Computed values

Within HSE06, CsCl-type CsAu [Pm-3m] is found to have a calculated smallest direct gap of 2.03 eV.
Within RPBE, LaNiO2 [P4/mmm] is found to have an incompressibility of 133 GPa.
Within PBE0, hexagonal iridium trisilicide [P63mc] is found to have a net spin moment of 0.0 μB per atom.
B1 yttrium monoantimonide was studied in MS2, where its C33 equals 156 GPa, its C44 equals 23.3 GPa and its C66 equals 23.3 GPa.
Within HSE06, corrected for spin-orbit coupling, orthorhombic ZnHoCsTe3 [Cmcm] (remark: 4f levels left out) is found to have a calculated Eg of 1.9 eV. As measured, it has a band gap of 2.12 eV (approximate value).
Within r2SCAN+D3, schreibersite (triiron phosphide) is found to have an isotropic shear modulus of 76.8 GPa, an isotropic Young's modulus of 202 GPa, an orientation-averaged Poisson's ratio of 0.312, a C11 of 243 GPa, a C12 of 176 GPa and a C13 of 118 GPa.
Within RPBE, tetragonal rutile stannic oxide is found to have a static dielectric constant κ of 14. In the lab, it shows a static permittivity of 9 (ceramic).
lithiophilite (LMP) was studied in PBEsol, where its cell volume per atom equals 11 Å^3/atom. In the lab, it shows a volume of 10.81 Å³/atom (diffraction).
monoclinic manganese thiophosphate [C2/m] was studied in PBEsol, where its unit cell dimension a equals 5.945 Å, its b-axis lattice constant equals 10.307 Å, its c-axis lattice parameter equals 6.859 Å and its interaxial angle β equals 106.57 degrees. Experimentally, MnPS3 (C2/m) has a = 6.05, b = 10.52, c = 6.8 Å (monoclinic layered, powder, 300 K, diffraction, on the paper's own axes).
HgCl [I4/mmm] (on the r2SCAN+rVV10 structure) was studied in B3LYP, where its calculated Eg equals 3.6 eV. In the lab, HgCl (I4/mmm) shows a band gap of 3.5 eV.
Within PBE, CeSi [Pnma] is found to have a local spin moment on Ce of 0.65 μ_B.
alpha-cuprous azide was studied in r2SCAN+rVV10, where its cohesive energy per atom equals 4.07 eV per atom.
Within vdW-DF3-opt2, AlNb4C3 MAX phase is found to have a C33 of 351 GPa, a C44 of 165 GPa and a C66 of 153 GPa.
CaGeO3 perovskite [Pnma] was studied in vdW-DF2, where its incompressibility equals 142 GPa. As measured, it has a bulk modulus of 194 GPa (GdFeO3-type perovskite, isothermal, from high-pressure compression).
α-strontium metatantalate was studied in r2SCAN, where its unit cell dimension a equals 11.044 Å, its b-axis lattice constant equals 7.638 Å and its c-axis lattice parameter equals 5.625 Å. In experiments on SrTa2O6 (Pnma), a = 11.013, b = 7.632, c = 5.621 Å (diffraction, on the paper's own axes).
Within r2SCAN+rVV10, hexagonal AlTa4C3 [P63/mmc] is found to have a formation energy from the elements of -0.6 eV per atom.
ilmenite magnesium metatitanate was studied in HSE06 (remark: the highest of several in any direction), where its ωLO(Γ) equals 830 cm⁻¹.
Within SCAN, tetragonal Ru2Ge3 [P-4c2] is found to have a cell volume per atom of 15 Å^3/atom. In the lab, it shows a volume of 14.76 Å³/atom (diffraction).
Within SCAN, alpha-SrSiO3 [C2/c] is found to have a cell volume per atom of 15 Å^3/atom. Experimentally, it has a volume of 14.92 Å³/atom (293 K, diffraction).
Within HSE06, tetragonal thulium nickel borocarbide [I4/mmm] is found to have a unit cell dimension a of 3.484 Å and a c-axis lattice parameter of 10.309 Å. Measurements on it find a = 3.487, c = 10.586 Å (295 K, neutron diffraction).
orthorhombic KV2O13I3 [Ima2] was studied in PBEsol, where its cell volume per atom equals 15 Å^3/atom. When it is measured, the volume is 15.30 Å³/atom (293 K, diffraction).
gamma-germanium(IV) nitride was studied in RPBE, where its cell volume per atom equals 10 Å^3/atom.
Within PBE, B2 RhY is found to have a cell volume per atom of 20 Å^3/atom. Experiment gives it a volume of 19.77 Å³/atom (diffraction).
Within PBEsol, orthorhombic zirconium(III) iodide [Pmmn] is found to have a formation energy from the elements of -1.0 eV per atom. Measurements on ZrI3 (phase not stated) find a formation enthalpy of -397.48 kJ/mol (298 K).
Tl2Hg3S4 [C2/c] was studied in r2SCAN, where its formation energy from the elements equals -0.3 eV per atom.
cubic nickel [Fm-3m] was studied in vdW-DF2, where its incompressibility equals 156 GPa. Experimentally, it has a bulk modulus of 176 GPa (fcc, commercial purity).
Within rev-vdW-DF2, orthorhombic NaB15 [Imma] is found to have a formation energy from the elements of -0.1 eV per atom.
Within HSE06, tetragonal InCsCl3 [I4/m] is found to have a calculated Eg of 3.0 eV. Experiment gives it an optical gap of 2.9 eV (charge-ordered distorted double perovskite, 300 K, optical absorbance in diamond anvil cell).
Within SCAN, rock-salt lithium iodide is found to have a C33 of 38.2 GPa, a C44 of 14.6 GPa and a C66 of 14.6 GPa. As measured, it has a C44 of 13.5 GPa (rock salt, single crystal).
Within HSE06, cubic rubidium hexaiodotellurate(IV) is found to have a calculated smallest direct gap of 2.26 eV.
SrMg3SiN4 [I41/a] was studied in PBE+D3, where its calculated Eg equals 2.6 eV. Experiment gives it a band gap of 3.9 eV (approximate).
Within r2SCAN, rock-salt RbCl [Fm-3m] is found to have an incompressibility of 17 GPa. As measured, RbCl (Fm-3m) has a bulk modulus of 15.6 GPa (ultrasonic).